Calculated properties

[r²SCAN] metallic lead [Fm-3m, #225]: volume = 31 Å³/atom; vs lab value: volume = 30.32 Å³/atom (diffraction)
[r2SCAN, Reuss's bound at 300 K] B2 AgMg [Pm-3m, #221]: bulk modulus = 65 GPa; vs lab value: bulk modulus = 66.2 GPa (beta', single crystal, 250 K, from single-crystal elastic constants)